Calculated properties

When pyrochlore neodymium zirconate is calculated with PBE (remark: the highest of several), the Γ-point LO phonon wavenumber is 639 cm⁻¹.

We ran PBEsol on kyawthuite (bismuth antimonate) and found that its highest zone-centre mode frequency (LO/TO splitting included) is 733 cm⁻¹.

When NdIr2 (Fd-3m) is calculated with r²SCAN+rVV10, the formation energy per atom is -0.77 eV per atom. Experimentally, NdIr2 (Fd-3m) has a formation enthalpy of -202.8 kJ/mol (powder, direct synthesis calorimetry).

We ran PBE on nickel orthoborate (Pnnm) and found that its spin moment per Ni atom is 1.55 μB.

We ran r²SCAN with its own U and V on spinel cadmium ferrite (Fd-3m) (r2SCAN+U relaxed structure) and found that its spin moment per Fe atom is 4.06 μB.

When tetragonal Mo5Si3 (I4/mcm) is calculated with PBEsol, the average volume per atom is 14.0 A^3/atom. In experiments on Mo5Si3 (I4/mcm), the volume is 14.17 Å³/atom (diffraction).

When tetrahydroxydiboron (P21/c) is calculated with RPBE (remark: it relaxed far from the starting structure), the formation energy per atom is -1.29 eV per atom. In experiments on H4B2O4 (phase not stated), the formation enthalpy is -1410 kJ/mol (single crystal, 298.15 K, solution reaction calorimetry).

When CsSnI3 (Pnma) is calculated with HSEsol (remark: it relaxed far from the starting structure), the calculated smallest direct gap is 0.90 eV.

We ran r2SCAN on Ir2S3 (Pbcn) and found that its formation energy per atom is -0.50 eV per atom. In the lab, it shows a formation enthalpy of -234 kJ/mol.

We ran BEEF-vdW on ReB4 (P63/mmc) and found that its compression modulus is 307 GPa.

When chalcopyrite CdSnAs2 (I-42d) (on the HSE06 structure) is calculated with QSGW, the calculated smallest direct gap is 0.27 eV. In experiments on it, the band gap is 0.26 eV.

When altaite (lead telluride) is calculated with BLYP, the formation energy per atom is -0.46 eV per atom. Experimentally, it has a formation enthalpy of -70.7 kJ/mol (298 K).

We ran optB88-vdW on Rb2CuVS4 (Fddd) and found that its a is 5.448 Å, its unit cell dimension b is 13.255 Å and its lattice constant c is 23.239 Å. Experimentally, Rb2CuVS4 (Fddd) has a = 5.448, b = 13.31, c = 23.431 Å (X-ray diffraction, on the paper's own axes).

When HfB2O5 (P21/c) is calculated with BLYP, the elastic modulus C33 is 407 GPa, the elastic modulus C44 is 140 GPa and the elastic modulus C66 is 111 GPa.

When γ′-trinickel aluminide (Pm-3m) is calculated with vdW-DF2, the magnetization M is 0.18 Bohr magnetons per atom. Experiment gives Ni3Al (Pm-3m) a saturation moment per atom of 0.0563 μB (magnetization measurement).

When dimorphite (tetraarsenic trisulfide) (Pnma) is calculated with revPBE+D3, the average volume per atom is 22.9 A^3/atom. When As4S3 (Pnma) is measured, the volume is 26.28 Å³/atom (diffraction).

We ran r²SCAN, corrected for spin-orbit coupling on pyrite-type platinum diantimonide and found that its formation energy per atom is -0.52 eV per atom. When it is measured, the formation enthalpy is -161 kJ/mol (at 298 K, by direct synthesis calorimetry).

When strontium yttrium tantalate (P21/c) is calculated with HSEsol, the average volume per atom is 13.7 A^3/atom. Experimentally, Sr2YTaO6 (P21/c) has a volume of 14.04 Å³/atom (293 K, diffraction).

When Ba2V4Te3O18 (C2/c) is calculated with SCAN, the a is 19.840 Å, the unit cell dimension b is 5.625 Å, the lattice constant c is 14.777 Å and the unit cell parameter beta is 99.13 degrees.

We ran r2SCAN on sodium iridate (C2/m) and found that its formation energy per atom is -1.37 eV per atom.

When CdI2-type cobalt(II) bromide is calculated with PBE, the average volume per atom is 28.6 A^3/atom.

We ran AM05 on spinel CdCr2S4 (Fd-3m) and found that its spin moment per Cr atom is 2.68 μB. In the lab, it shows an ordered moment of 3 μB (normal cubic spinel, single crystal, for Cr, 2 K, SQUID magnetometry).

When barium zinc oxysulfide (Cmcm) (based on the r2SCAN crystal structure) is calculated with r²SCAN0, the calculated smallest direct gap is 4.77 eV.

When scheelite-type calcium tungstate is calculated with revTPSS, the average volume per atom is 13.1 A^3/atom. Measurements on it find a volume of 13.03 Å³/atom (diffraction).